With GGA-PBE, we obtain for monoclinic Ta2Nb2CN3 (space group Cm) an E_f of -0.90 eV/atom.
Calculations on tetragonal MnFeCo3Ni3 (space group P4mm) (+4.5% uniaxial strain parallel to [001]) with r²SCAN yield a total magnetic moment per atom of 1.69 Bohr magnetons per atom.
Calculations on quartz (SiO2) (space group P3_221) (under biaxial strain of +1% in the (0001) plane) with GGA-PBE yield a strain energy of 0.682 meV atom⁻¹ and an average in-plane normal stress (+ tensile, − compressive) of 0.821 GPa.
Calculations on a sheet of HfVO4 with GGA-PBEsol yield a total magnetic moment per atom of 0.17 Bohr magnetons per atom.
Calculations on rhombohedral CuZn2O3 (space group R3) (5 GPa) with LAK (remark: doubtful) yield a DOS near EF (about ±0.4 eV) of 0.255 states/eV per atom and a spin polarisation of the electronic states near the Fermi level of -90.82 %.
Calculations on orthorhombic In5PAs2Sb2 (space group Imm2) (under biaxial strain of +1.5% in the (001) plane) with MACE-MPA-0+D3(BJ) (machine-learned potential) yield a strain energy of 1.983 meV atom⁻¹ and an average in-plane normal stress (+ tensile, − compressive) of 0.696 GPa.
In the lab, unstrained Li3N (P6/mmm) shows a band gap of 2.2 eV (300 K). With TASK, we obtain for α-Li3N (under biaxial strain of +1% in the (0001) plane) a calculated bandgap of 1.86 eV.
With GGA-PBE, we obtain for rhombohedral CsPt2Se3 (space group R-3m) (2 GPa) a ΔV/V of -7.356 %.
Calculations on cubic Eu2HgAl (space group Fm-3m) with r²SCAN yield a total magnetic moment per atom of 3.49 Bohr magnetons per atom.
Calculations on MgCr2O4 (space group I41/amd) (+3% biaxial strain in the (001) plane, other dimensions held) with mBJ yield a CBM effective mass of 1.83 m_e.
Experimentally, unstrained LiBr (Fm-3m) has a volume of 20.81 Å³/atom (diffraction). Calculations on hexagonal LiBr (space group P6_3/mmc) (under biaxial strain of -2% in the (10-10) plane) with GGA-PBE yield an average volume per atom of 20.3 Å³/atom.
With PET-OMat-S (machine-learned potential), we obtain for monoclinic MnSeTe (space group P2_1/c) (+2.4% uniaxial strain parallel to [001]) an average volume per atom of 19.4 Å³/atom.
Calculations on rhombohedral Al4C2Ge (space group R3m) (8 GPa) with LDA yield a DOS near EF (about ±0.2 eV) of 0.256 states/eV per atom.
With GGA-PBE, we obtain for tetragonal Pr4Mn3Ge16 (space group P4/mmm) an E_f of -0.30 eV/atom.
Experimentally, unstrained TaTe2 (C2/m) has a band gap of 0 eV (metallic, no gap). Calculations on 1T'-TaTe2 (space group C2/m) (+2% uniaxial strain parallel to [100]) with PBE+D3(BJ) yield a calculated bandgap of 0.00 eV.
Experimentally, InGaO3 (β-Ga2O3 type, C2/m) has a band gap of 3.3 eV (approximate). With r²SCAN, we obtain for rhombohedral InGaO3 (space group R3c) a calculated bandgap of 2.38 eV.